Crystal & Symmetry & Case & Theory & Remark & Result & experimental value \\
\hline
hexagonal LiTaF$_{3}$ & P6$_{3}$/mmc & - & PBEsol & - & single-crystal elastic constant C33 226.9 GPa; single-crystal elastic constant C44 3.78 GPa & - \\
Mn5Si3-type pentatantalum trisilicide & - & (0001) biaxial strain, ε = +2% & PET-OMAD-S (machine-learned potential) & - & E$_{strain}$ 16.51 meV atom⁻¹; mean biaxial stress (tension positive) 8.124 GPa & - \\
HfSnSeS$_{3}$ & - & sheet & PBEsol & - & E$_{vac}$ − E$_{F}$ 6.2 eV & - \\
Ni3Au & Imm2 & +1.5% biaxial strain in the (010) plane, other dimensions held & PBEsol & - & net spin moment 0.4 Bohr magnetons per atom & unstrained Ni0.75Au0.25 (alloy, Fm-3m): saturation moment per atom = 0.32 μB (quenched solid solution, from saturation magnetisation extrapolated to 0 K) \\
cubic sodium hexafluoroaluminate & Fm$\bar{3}$m & - & r2SCAN & - & calculated direct gap E$_{g}$,dir 7.106 eV & - \\
zincblende aluminum phosphide & - & uniaxially strained by -0.75% along [001] & HSE06 & - & calculated direct gap E$_{g}$,dir 4.328 eV & unstrained AlP (zincblende, F-43m): smallest direct gap = 3.62 eV (298 K) \\
PtNi3Ge4 & Pm & +1.5% biaxial strain in the (100) plane & PBEsol & doubtful & E$_{strain}$ 3.618 meV atom⁻¹ & - \\
Fe₆TbGe₆ & Cmcm, No. 63 & - & PBE & - & lattice parameter a 8.176 Å; b-axis lattice constant 17.71 Å; c-axis length 5.116 Å & a = 8.138, b = 17.698, c = 5.126 Å (single crystal, 250 K, single-crystal X-ray diffraction, on the paper's own axes) \\
monoclinic Mg$_{2}$ZnO$_{3}$ & C2/m & (001) biaxial strain, ε = -2% & PBEsol & - & lattice parameter a 9.288 Å; b-axis lattice constant 4.145 Å; c-axis length 6.042 Å; volumetric mass density 4.856 g/cm³; mean nearest-neighbor separation 2.069 Å; shortest Mg nearest-neighbour distance 2.064 Å & - \\
trigonal HfTiVN$_{3}$ & P3m1 & - & r2SCAN & - & near-Fermi-level density of states (DOS, window half-width ≈ 0.2 eV) 0.472 states/eV per atom & - \\
trigonal lithium thiogallate & P$\bar{3}$m1 & (0001) biaxial strain, ε = +3% & PBE & - & E$_{strain}$ 15.07 meV atom⁻¹; mean biaxial stress (tension positive) 4.726 GPa & - \\
Mg6Sb3As & R-3m & at 2 GPa & r2SCAN & - & relative change in volume ΔV/V$_{0}$ -3.929 % & - \\
trigonal Ca$_{3}$SSe$_{2}$ & P3m1 & - & RPBE & doubtful: it includes the strain energy of another functional's geometry & heat of formation -1.9 eV/atom & - \\
trigonal InGaAlP$_{3}$ & P3m1 & keeping the InGaAlAs$_{3}$ lattice & PET-MAD-S 1.6 (machine-learned potential) & - & Hill shear modulus 37.79 GPa; Young's modulus (Voigt–Reuss–Hill average) 89.56 GPa; single-crystal elastic constant C11 102.2 GPa; single-crystal elastic constant C12 22.97 GPa; single-crystal elastic constant C13 15.99 GPa; single-crystal elastic constant C33 112.0 GPa & - \\
rhombohedral ScTiC$_{2}$ & R$\bar{3}$m & uniaxially strained by +1% along [0001] & PBEsol & - & lattice parameter a 3.127 Å; c-axis length 15.72 Å; volumetric mass density 4.372 g/cm³; mean nearest-neighbor separation 2.202 Å; shortest Ti nearest-neighbour distance 2.171 Å; d$_{max}$ from Ti to its first coordination shell 2.171 Å & - \\
monoclinic Co$_{4}$PtSi$_{10}$ & C2/m & - & LDA & - & near-Fermi-level density of states (DOS, window half-width ≈ 0.4 eV) 0.313 states/eV per atom & - \\
α-VSO$_{5}$ & - & treated as non-magnetic & PBEsol & - & lattice parameter a 6.272 Å; c-axis length 4.028 Å; volumetric mass density 3.416 g/cm³; mean nearest-neighbor separation 1.517 Å & VSO5 (α, P4/n): density = 3.36 g/cm³ (powder, X-ray density); VSO5 (P4/n): a = 6.261, c = 4.101 Å (diffraction) \\
trigonal LuInGa$_{2}$O$_{6}$ & P$\bar{3}$m1 & - & SevenNet-l3i5 (machine-learned potential) & - & single-crystal elastic constant C44 94.55 GPa & - \\
monoclinic Sn$_{2}$HfGeN$_{4}$ & Cm & - & r2SCAN & - & cell volume per atom 15 Å^3/atom & - \\
monoclinic HfZrCN & Cm & uniaxially strained by -0.8% along [100] & LDA & - & near-Fermi-level density of states (DOS, window half-width ≈ 0.4 eV) 0.231 states/eV per atom; E$_{strain}$ 1.112 meV atom⁻¹; axial stress under uniaxial loading (tensile positive) -3.502 GPa & - \\
tetragonal FeCoNi & I4mm & - & PBEsol & - & heat of formation 0.0 eV/atom & - \\
tetragonal HfMn$_{4}$Al$_{8}$ & I4/mmm & - & MACE-MPA-0 (machine-learned potential) & - & bulk elastic modulus 112 GPa & - \\
cubic Ni$_{2}$AgSn & Fm$\bar{3}$m & - & PET-OMat-S (machine-learned potential) & - & lowest ω$_{opt}$(Γ) (< 0 if imaginary) 139.0 1/cm & - \\
orthorhombic Ta$_{3}$SbO$_{10}$ & Pmm2 & - & PBE & - & calculated VBM–CBM gap 1.6 eV & - \\